| Compound | Symmetry | System | measured | Functional | Remark | Result |
|---|---|---|---|---|---|---|
| Na2TaNbO6 | R3 | -3% biaxial strain in the (0001) plane | - | GGA-PBE | - | E(ε) − E(0) 17.40 meV/atom; average in-plane normal stress (+ tensile, − compressive) -7.848 GPa |
| InSb | F-43m | on the lattice of GaSb | unstrained InSb (F-43m): highest zone-centre phonon 184.8 cm⁻¹ | LAK | without LO-TO splitting | ω_max(Γ) 223 1/cm |
| tetragonal ZrBrCl | P4/nmm | in the TiBrCl lattice | - | GGA-PBE | - | electronic DOS in a window of about ±0.2 eV centered on the Fermi energy 1.531 states/eV per atom |
| tetragonal La2BiAlO6 | P4/mmm | - | - | PET-OMat-S (machine-learned potential) | without LO-TO splitting | ω_max(Γ) 773 1/cm |
| tetragonal Li4SrSe2Br2 | P4/mmm | uniaxial [110] strain of +0.75% | - | GGA-PBE | - | calculated smallest valence-to-conduction band gap at the same k-point 2.710 eV |
| A15 Nb3Ir | - | - | volume 16.89 Å³/atom (diffraction) | GGA-PBE | - | volume per atom 17.2 Å³/atom |
| tetragonal Ni3Ag4 | I4/mmm | in the Ni3Cu4 lattice | - | GGA-PBEsol | - | total magnetic moment per atom 0.09 μB per atom |
| monoclinic YSc2BN4 | Cm | under 6 GPa pressure | - | AM05 | - | orientationally averaged effective hole mass (harmonic average) 0.712 m_e |
| wurtzite cadmium telluride | - | - | CdTe (P63mc): band gap 1.47 eV (film, UV-Vis absorption) | revPBE | - | calculated smallest valence-to-conduction band gap at the same k-point 0.654 eV |
| hexagonal AgIn | P-6m2 | uniaxial [11-20] strain of -1% | - | GGA-PBEsol | - | electronic DOS in a window of about ±0.2 eV centered on the Fermi energy 0.279 states/eV per atom; Fermi velocity averaged over the Fermi surface 11.38 10⁵ m/s; E(ε) − E(0) 0.307 meV/atom; σ_uniaxial (tensile > 0) -0.251 GPa |
| rhombohedral MgHgZn3S5 | R3m | - | - | PET-MAD-S 1.6 (machine-learned potential) | - | compression modulus 66 GPa |
| monoclinic Ga3AlP2As2 | Cm | uniaxial [001] strain of +1.5% | - | HSEsol | - | calculated band gap 1.69 eV |
| hexagonal Na6NAs | P-6m2 | - | - | PET-OMat-S (machine-learned potential) | without LO-TO splitting | ω_max(Γ) 263 1/cm |
| monoclinic RuNiSi2 | P2_1 | biaxial ε∥ = -1%, (001) plane | - | GGA-PBEsol | - | volume per atom 11.8 Å³/atom |
| trigonal VPt2Se4Te2 | P-3m1 | under 4 GPa pressure | - | vdW-DF-cx | - | total magnetic moment per atom 0.16 μB per atom |
| hexagonal MnRuAs | P-62m | biaxial ε∥ = +3%, (0001) plane | unstrained MnRuAs (P-62m): volume 14.76 Å³/atom (diffraction) | SevenNet-l3i5 (machine-learned potential) | - | volume per atom 15.2 Å³/atom |